{"compound": "ordered YScAl0.5Ga0.5N3", "space_group": "C2, monoclinic", "method": "HSE06", "calculated VBM–CBM gap [eV]": 1.8}
{"compound": "L12 Pd3Fe", "experimental value": "ordered moment 3 μB (for Fe, neutron diffraction)", "method": "r²SCAN", "density of states within about 0.4 eV of the Fermi energy [states/eV per atom]": 0.706, "spin polarization around the Fermi energy [%]": -41.92, "largest atomic spin magnetic moment [Bohr magnetons]": 3.534}
{"compound": "CoPtGeSi", "space_group": "Pmn21", "system": "(100) surface, 7.0 Å film", "method": "optB86b-vdW", "calculated VBM–CBM gap [eV]": 0.0}
{"compound": "ScInO3", "space_group": "R-3", "system": "(0001) surface, 4.8 Å film", "method": "SevenNet-l3i5 (machine-learned potential)", "surface energy per unit area [J m⁻²]": 1.1}
{"compound": "LiFeP", "space_group": "P4/nmm", "method": "GGA-PBEsol", "cell volume per atom [A^3/atom]": 13}
{"compound": "white tin (Sn)", "system": "(100)-oriented surface, 14.8 Å film", "method": "revPBE", "density of states within about 0.2 eV of the Fermi energy [states/eV per atom]": 0.534}
{"compound": "Nb2Cd3P4", "space_group": "P-43m", "method": "GGA-PBEsol", "cell volume per atom [A^3/atom]": 21}
{"compound": "(10-10) InGa2P3 surface", "space_group": "P63mc, hexagonal", "system": "6.8 Å film", "method": "GGA-PBEsol", "conduction band minimum below the vacuum level [eV]": 4.0}